r²SCAN gives NbPtAg4 (space group F-43m) (on the lattice of NbPtCu4) a near-Fermi-level density of states (DOS, window half-width ≈ 0.2 eV) of 0.544 states/eV per atom. TM gives NaRhSe₂ (space group R-3m) a CBM effective mass of 0.29 m₀. r2SCAN+SOC predicts that YScPdCu (space group F-43m) has a near-Fermi-level density of states (DOS, window half-width ≈ 0.2 eV) of 0.674 states/eV per atom. r²SCAN predicts that LaGaSe₂ (space group P2₁) (+3% (001) biaxial strain) has a strain energy per atom of 16.23 meV atom⁻¹ and a mean biaxial stress (tension positive) of 3.264 GPa. PBEsol+D3 predicts that Ga2Al2P3As (space group P3m1) (on the lattice of Ga2Al2P3Sb) has a calculated minimum direct band gap of 0.917 eV. PBEsol+SOC predicts that TaZr₂Si₃C₆ (space group P3m1) has a calculated bandgap energy of 0.00 eV. PET-OMat-S (machine-learned potential) predicts that ZnHfN₂ (space group R-3m) has a B0 of 163 GPa. r²SCAN predicts that ordered Cd₀.₂₅Hg₀.₇₅S₀.₇₅Se₀.₂₅ (space group R3m) has a min. optical phonon freq. at Γ (imag. as negative) of 17.37 cm^-1. GGA-PBEsol gives SrSnP (space group P4/nmm) (remark: without LO-TO splitting) a highest-frequency Γ mode without LO–TO splitting of 346 cm^-1. HSE predicts that TiCr₅ (space group C2/m) (remark: without LO-TO splitting) has a highest-frequency Γ mode without LO–TO splitting of 375 cm^-1. GGA-PBEsol gives Nb3B4 (space group Immm) a volume per atom of 10.3 Å³/atom. In experiments on it, the volume is 10.97 Å³/atom (diffraction). WC predicts that Ba3SrO3 (space group R3m) (remark: doubtful: it includes the strain energy of another functional's geometry) has an alloy formation enthalpy from the P-43m parent compounds Ba₄O₃ and Sr₄O₃ of 5.275 meV atom⁻¹.